Calculated properties

N12 gives Ni2CoFe4 in Fmm2 (+3% biaxial strain in the (001) plane) a computed bandgap of 0.0 eV.
DFT-PBEsol gives Fe13Ge3 in Pm-3m (+1.5% uniaxial strain along [110]) an electronic density of states near the Fermi level (within about 0.4 eV) of 0.967 states/eV per atom, a spin polarisation near the Fermi level of -3.65 %, a largest on-site spin moment of 2.489 μB, an energy relative to the unstrained structure of 1.601 meV per atom and a longitudinal stress in uniaxial tension (+) or compression (−) of 3.108 GPa.
PBEsol+DMFT predicts that MoNb2S2Se4 in P3m1 (+2.4% uniaxial strain along [11-20]) has a largest local d moment surviving at long times in the paramagnet of 0.263 μB, a largest instantaneous d-shell moment m_inst of 1.759 μB and a quasiparticle mass enhancement factor m*/mb of 1.167.
DFT-r2SCAN gives Pt2NbIn in P4/mmm an enthalpy of formation of -0.6 eV/atom.
DFT-r2SCAN predicts that Ni2Co3Ir in Amm2 has a cell length a of 4.101 Å, a cell length b of 2.568 Å, a lattice constant c of 12.99 Å, a theoretical density of 11.81 g/cm3 and a mean NN distance of 2.471 Å.
DFT-PBEsol gives Sn2TiIn3O6 in C2/c an enthalpy of formation of -1.4 eV/atom.
DFT-PBEsol predicts that WScMg2O6 in R3 (R3 order with 12% unlike pairs) has an enthalpy of formation of -2.6 eV/atom.
DFT-r2SCAN predicts that Al3In2Sc2N7 in Cm has a computed bandgap of 2.2 eV.
vdW-DF-C09 gives ZnPbSSe in P63mc an average volume per atom of 28 Å³/atom.
DFT-r2SCAN predicts that Ru3NbTi2 in Amm2 has an electronic density of states near the Fermi level (within about 0.2 eV) of 0.835 states/eV per atom.
DFT-PBEsol gives CaZn2O3 in Immm an enthalpy of formation of -1.9 eV/atom.
rVV10 predicts that C10H12N2 in P21/c (at 1 GPa) has an average volume per atom of 8 Å³/atom. When C10H12N2 (P21/c) at ambient pressure is measured, the volume is 9.28 Å³/atom (298 K, diffraction).
LDA+SOC gives a sheet of SnSSe (remark: doubtful) an E_vac − E_VBM of 6.4 eV.
MACE-MPA-0 (machine-learned potential) predicts that Pt2ScSi2 in I4/mmm has a Hill-averaged shear modulus GH of 23.77 GPa, a Hill-averaged Young's modulus of 67.92 GPa, a single-crystal elastic constant C11 of 178.4 GPa, a single-crystal elastic constant C12 of 122.5 GPa, a single-crystal elastic constant C13 of 154.8 GPa and a single-crystal elastic constant C33 of 284.1 GPa.
DFT (LDA) predicts that Pt2CoSc3 in P4/mmm (-0.75% biaxial strain in the (001) plane) has a computed bandgap of 0.0 eV.
TPSS predicts that NiPtCoSi3 in Pmm2 (+1% biaxial strain in the (100) plane, other dimensions held) has a computed bandgap of 0.0 eV.
DFT-PBEsol predicts that SnNi3Pt4 in I4/mmm (spins alternating (100) planes) has an electronic density of states near the Fermi level (within about 0.4 eV) of 1.304 states/eV per atom, a largest on-site spin moment of 0.273 μB and an E − E(FM start) of 12.39 meV per Ni atom.
r²SCAN-L gives HHgOF in Pmn21 an electron band mass of 0.36 m0.
PET-OMat-S (machine-learned potential) gives Y3Au2Cd3 in P-62m (remark: without LO-TO splitting) an ω_max(Γ) of 162 cm^-1.
DFT-HSE06 gives ZnHg2Se2Te in I-4m2 a computed lowest direct bandgap of 0.350 eV.
DFT-HSE06 gives WO3 (tungstic oxide) in P-421m (+1.5% biaxial strain in the (110) plane) an average volume per atom of 14 Å³/atom. Measurements on unstrained WO3 (P21/c) find a volume of 13.22 Å³/atom (diffraction).
MVS predicts that Sc6CrIr5 in Immm (at 1.5 GPa) has an electronic density of states near the Fermi level (within about 0.4 eV) of 0.218 states/eV per atom, a spin polarisation near the Fermi level of 22.83 % and a largest on-site spin moment of 3.646 μB.
PBEsol+D3 predicts that MgSnCl6 in R-3 has an electron band mass of 0.59 m0.
DFT-PBEsol gives Ca2FeCuO4 in Cmmm a magnetic moment per atom of 0.4 μ_B/atom.
DFT-r2SCAN predicts that Ta3Mn2Ni in Cmmm has a theoretical density of 13.86 g/cm3, a mean NN distance of 2.633 Å, a cell length a of 4.320 Å, a cell length b of 12.89 Å, a lattice constant c of 3.062 Å and a ⟨d⟩ from the Mn site to its 14 NNs of 2.817 Å.
DFT-r2SCAN predicts that ilmenite-type calcium tin oxide (-3% biaxial strain in the (0001) plane) has a computed bandgap of 4.1 eV. In experiments on unstrained CaSnO3 (R-3), the band gap is 4.4 eV (powder, optical absorption).
DFT-r2SCAN predicts that ordered Ti2MnRh2AuAl1.5Ga0.5 in Fmm2 has an electronic density of states near the Fermi level (within about 0.4 eV) of 0.372 states/eV per atom.
PET-OMat-S+D3(BJ) (machine-learned potential) gives Na3TaF8 (sodium octafluorotantalate) in C2/c an average volume per atom of 12 Å³/atom. In experiments on it, the volume is 12.28 Å³/atom (153 K, diffraction).
DFT-PBEsol predicts that Cu2TeSe6 in P-31m has a Hill-averaged shear modulus GH of 26.27 GPa, a Hill-averaged Young's modulus of 70.99 GPa, a single-crystal elastic constant C11 of 115.9 GPa, a single-crystal elastic constant C12 of 55.77 GPa, a single-crystal elastic constant C13 of 66.38 GPa and a single-crystal elastic constant C33 of 107.1 GPa.
r²SCAN+D4 gives C6H9BF3NO in P21/c (remark: doubtful: it includes the strain energy of another functional's geometry) an enthalpy of formation of -0.8 eV/atom.
DFT-r2SCAN predicts that In4LiY5 in P4/mmm has an average volume per atom of 26 Å³/atom.
MACE-MPA-0 (machine-learned potential) predicts that Hf2PtNi3Al2 in P3m1 has an average volume per atom of 15 Å³/atom.